Computed values

GeSb2S4 (R3m), point defect Ga(Ge), 1 in 4 by rev-vdW-DF2 → lattice constant a 3.884 Å, lattice constant c 37.95 Å, mean distance from the doped site to its 3 nearest neighbours 2.260 Å, change in volume per atom 1.606 %
LaMnSi2 (Cmcm) by DFT (PBEsol) → lattice constant a 4.109 Å, lattice constant b 17.53 Å, lattice constant c 3.990 Å, density 5.778 g/cm³, mean distance to the nearest neighbour 2.538 Å, shortest distance between two atoms 2.343 Å [measured: a = 4.191, b = 17.68, c = 4.073 Å (powder X-ray diffraction, on the paper's own axes)]
CsRbPdCl6 (F-43m) by r2SCAN meta-GGA → lattice constant a 10.13 Å
MnAl2O4 (I41/amd) by DFT (PBE) → lattice constant a 5.841 Å, lattice constant c 8.259 Å
Ag (R-3m) by DFT (PBE) → lattice constant a 2.913 Å, lattice constant c 21.84 Å, density 10.04 g/cm³, mean distance to the nearest neighbour 2.913 Å, shortest distance between two atoms 2.913 Å [measured: Ag (Fm-3m): density = 10.5 g/cm³ (pure)]
NaLiTa2O6 (R3), point defect Mo(Ta) (site 1 of 2), 1 in 8 by DFT (PBEsol) → lattice constant a 5.345 Å, lattice constant c 13.68 Å, mean distance from the doped site to its 6 nearest neighbours 1.944 Å, change in volume per atom -0.392 %
Sc3Ga2AlN6 (P3m1) by DFT (PBE) → lattice constant a 3.358 Å, lattice constant c 15.98 Å
Pb3ZrTi2O9 (Pmm2), point defect Ag(Pb) (site 2 of 2), 1 in 6 by DFT (PBEsol) → lattice constant a 3.983 Å, lattice constant b 11.92 Å, lattice constant c 4.149 Å, change in volume per atom -1.191 %
Bi2Sb2SeTe5 (C2/m) by PBE+D3(BJ) → lattice constant a 20.05 Å, lattice constant b 4.283 Å, lattice constant c 7.427 Å, density 7.237 g/cm³, mean distance to the nearest neighbour 3.023 Å, β of the conventional cell 97.23 °
YTaO4 (P2_1), point defect F(O) (next to 2 Ta), 6.25% F by DFT (PBEsol) → lattice constant a 5.179 Å, lattice constant b 5.208 Å, lattice constant c 5.332 Å, mean distance from the doped site to its 2 nearest neighbours 2.153 Å, change in volume per atom 1.179 %
Al2NP (P3m1), point defect Ge(P), 1 in 9 by DFT (PBEsol) → lattice constant a 3.432 Å, lattice constant c 5.869 Å, mean distance from the doped site to its 4 nearest neighbours 2.369 Å, change in volume per atom 0.200 %
K2Mg2SbAs (C2/c) by r2SCAN meta-GGA → lattice constant a 9.383 Å, lattice constant b 16.06 Å, lattice constant c 6.619 Å
GeSi5N8 (Pm), point defect S(N) (site 6 of 8), 1 in 24 by r2SCAN meta-GGA → lattice constant a 7.758 Å, lattice constant b 2.993 Å, lattice constant c 7.668 Å, mean distance from the doped site to its 3 nearest neighbours 2.147 Å, change in volume per atom 2.575 %
A15 Nb3Al (Pm-3n) by DFT (PBE) → lattice constant a 5.191 Å, density 7.258 g/cm³, mean distance to the nearest neighbour 2.672 Å, mean distance from Al to its 12 nearest neighbours 2.902 Å [measured: a = 5.198 Å (A15, filaments in reacted powder-metallurgy wire, probably off-stoichiometric or oxygen-containing, X-ray diffraction), density = 7.272 g/cm³ (X-ray)]
AlTaO4 (C2/m) by DFT (PBEsol) → lattice constant a 12.19 Å, lattice constant b 3.792 Å, lattice constant c 6.467 Å, density 6.347 g/cm³, mean distance to the nearest neighbour 1.871 Å, β of the conventional cell 107.7 ° [measured: a = 12.135, b = 3.776, c = 6.449 Å (database entry for the structure in Z. Anorg. Allg. Chem. 596, on the paper's own axes); AlTaO4 (alumotantite, Pbcn): density = 7.47 g/cm³]
epsilon-Fe by DFT (PBEsol) (remark: doubtful) → lattice constant a 2.428 Å, lattice constant c 3.838 Å, density 9.462 g/cm³, mean distance to the nearest neighbour 2.377 Å, mean distance from Fe to its 12 nearest neighbours 2.403 Å [measured: Fe (cubic): density = 7874 kg/m³ (298 K)]
CdZnSe2 (Pmc2_1) by DFT (PBE) → lattice constant a 4.192 Å, lattice constant b 7.326 Å, lattice constant c 6.906 Å
CsRbTiF6 (P3m1) by DFT (PBEsol) → lattice constant a 6.041 Å, lattice constant c 4.912 Å, density 4.068 g/cm³, mean distance to the nearest neighbour 2.138 Å, shortest distance between two atoms 1.876 Å
PdNi (C2/m) by DFT (PBEsol) → lattice constant a 8.772 Å, lattice constant b 2.661 Å, lattice constant c 4.438 Å, density 10.88 g/cm³, mean distance to the nearest neighbour 2.510 Å, β of the conventional cell 103.4 °
Al4Sb3P (P-43m) by DFT (PBE) → lattice constant a 6.045 Å, density 3.790 g/cm³, mean distance to the nearest neighbour 2.541 Å, mean distance from Sb to its 4 nearest neighbours 2.673 Å
MgCdZn4O6 (P3m1), point defect Ga(Zn) (site 4 of 4), 1 in 12 by DFT (PBE) → lattice constant a 3.325 Å, lattice constant c 16.32 Å, mean distance from the doped site to its 4 nearest neighbours 1.912 Å, change in volume per atom 0.294 %
Pt2Se3Te (P3m1), Fe substituting for Pt (next to 3 Se and 3 Te), 12.5% Fe by rev-vdW-DF2 → lattice constant a 3.638 Å, lattice constant c 11.46 Å, mean distance from the doped site to its 6 nearest neighbours 2.494 Å, change in volume per atom -0.709 %
InN by DFT (PBE) → lattice constant a 3.573 Å, lattice constant c 5.777 Å, density 6.699 g/cm³, mean distance to the nearest neighbour 2.179 Å, shortest distance between two atoms 2.179 Å [measured: a = 3.54, c = 5.705 Å (hexagonal), density = 6.88 g/cm³]
Ta2NbC3 (P-3m1), vanadium atom occupying a Nb lattice site, 1 in 4 by r2SCAN meta-GGA → lattice constant a 3.147 Å, lattice constant c 7.697 Å, mean distance from the doped site to its 6 nearest neighbours 2.201 Å, change in volume per atom -1.411 %
Ti3MnO8 (P6_3mc) by DFT (PBE) → lattice constant a 5.938 Å, lattice constant c 8.848 Å
Heusler Ni2MnSn (Fm-3m) by DFT (PBEsol) → lattice constant a 5.962 Å, density 9.123 g/cm³, mean distance to the nearest neighbour 2.581 Å, shortest distance between two atoms 2.581 Å [measured: a = 6.046 Å (X-ray diffraction at room temperature)]
hexagonal MoTe2, point defect Fe(Mo), under -2% of biaxial strain in the (0001) plane, 1 in 8 by rev-vdW-DF2 → lattice constant a 3.463 Å, lattice constant c 14.16 Å, mean distance from the doped site to its 6 nearest neighbours 2.651 Å, change in volume per atom -0.379 %
SiGe (Amm2), point defect Co(Si) (next to 4 Ge), under -1.2% of biaxial strain in the (100) plane ({110} on the underlying cubic axes), 1 in 16 by DFT (PBE) → lattice constant a 3.995 Å, lattice constant b 7.839 Å, lattice constant c 11.08 Å, mean distance from the doped site to its 4 nearest neighbours 2.296 Å, change in volume per atom -0.067 %
GaAlS3 (C2/m) by DFT (PBEsol) → lattice constant a 15.49 Å, lattice constant b 3.617 Å, lattice constant c 6.965 Å, density 3.365 g/cm³, mean distance to the nearest neighbour 2.284 Å, β of the conventional cell 102.7 °
GaAl3As4 (P1), point defect Mg(Ga), 1 in 4 by DFT (PBEsol) → lattice constant a 4.026 Å, lattice constant b 6.962 Å, lattice constant c 6.984 Å, mean distance from the doped site to its 4 nearest neighbours 2.566 Å, change in volume per atom 0.950 %
In2AlP2As (P3m1) by DFT (PBE) → lattice constant a 4.161 Å, lattice constant c 10.18 Å, density 4.282 g/cm³, mean distance to the nearest neighbour 2.493 Å, shortest distance between two atoms 2.374 Å
HfVSi4 (Amm2) by DFT (PBE) → lattice constant a 3.605 Å, lattice constant b 3.565 Å, lattice constant c 13.80 Å, density 6.401 g/cm³, mean distance to the nearest neighbour 2.520 Å, shortest distance between two atoms 2.400 Å